Calculated properties

GFN1-xTB (tight binding) gives trigonal InGaAlP3 (P3m1, trigonal) a compression modulus of 71 GPa.
MACE-MPA-0 (machine-learned potential) predicts that cubic ScTaIr6B (F-43m, cubic) has a compression modulus of 319 GPa.
PET-OMAD-S (machine-learned potential) gives rhombohedral TaSiC2 (R3m, rhombohedral) a compression modulus of 205 GPa.
PET-OMat-S (machine-learned potential) predicts that tetragonal GeSi2C3 (I-4m2, tetragonal) has a compression modulus of 192 GPa.
PET-OMat-S (machine-learned potential) predicts that monoclinic Ti2ZrMoC4 (C2/m, monoclinic) has a compression modulus of 257 GPa.
vdW-DF2 gives Au (Fm-3m) a compression modulus of 106 GPa. As measured, it has a bulk modulus of 173 GPa.
MACE-MPA-0 (machine-learned potential) gives Ti2NbRu3 (P4/mmm) a compression modulus of 218 GPa.
PET-MAD-S 1.6 (machine-learned potential) gives monoclinic Nb3WSi2 (C2, monoclinic) a compression modulus of 180 GPa.
PET-OMat-S (machine-learned potential) gives rock-salt zinc telluride (Fm-3m, cubic) a compression modulus of 56 GPa. Experimentally, ZnTe (cubic ZnS type, F-43m) has a bulk modulus of 51 GPa (mean cation polyhedral modulus, equals crystal's by symmetry).
DFT-PBEsol gives InGa2AlSb4 (Pmm2) a compression modulus of 50 GPa.
PET-MAD-S 1.6 (machine-learned potential) gives trigonal ordered Hg0.5Zn0.5Se (P3m1, trigonal) (P3m1-ordered, unlike-pair fraction 38%) a compression modulus of 52 GPa.
PET-OMAD-S (machine-learned potential) predicts that AuZn3 (Pm-3m) has a compression modulus of 121 GPa.
DFT (LDA) gives rock-salt InSb (Fm-3m) a compression modulus of 62 GPa. As measured, InSb (F-43m) has a bulk modulus of 46.9 GPa (298 K, from single-crystal elastic constants).
SevenNet-l3i5 (machine-learned potential) predicts that tetragonal Cu2CdTiSe4 (I-42m, tetragonal) has a compression modulus of 56 GPa.
MACE-MPA-0 (machine-learned potential) predicts that hexagonal VNb2CN2 (P-6m2, hexagonal) has a compression modulus of 286 GPa.
PET-MAD-S 1.6 (machine-learned potential) predicts that monoclinic In2Al2As3Sb (Pm, monoclinic) has a compression modulus of 57 GPa.
MACE-MPA-0 (machine-learned potential) predicts that Ge3N2O3 (Cmc21) has a compression modulus of 145 GPa.
PET-MAD-S 1.6 (machine-learned potential) gives tetragonal TiVCN (P4/mmm, tetragonal) a compression modulus of 248 GPa.
PET-OMAD-S (machine-learned potential) predicts that monoclinic Sn5Sb (Cm, monoclinic) has a compression modulus of 53 GPa.
PET-OMat-S+D3(BJ) (machine-learned potential) gives InGaP2 (P3m1) a compression modulus of 71 GPa.
DFT (LDA) predicts that Co2P (Fm-3m) has a compression modulus of 266 GPa.
GFN1-xTB (tight binding) gives monoclinic SnSi11 (C2, monoclinic) a compression modulus of 85 GPa.
PET-OMAD-S (machine-learned potential) gives Cd2Zn2STe3 (Cm) a compression modulus of 48 GPa.
optB88-vdW predicts that cubic manganese metal (Im-3m, cubic) (remark: not the ground state) has a compression modulus of 238 GPa. Experimentally, Mn (I-43m) has a bulk modulus of 131 GPa (powder, X-ray diffraction in a diamond anvil cell to 42 GPa).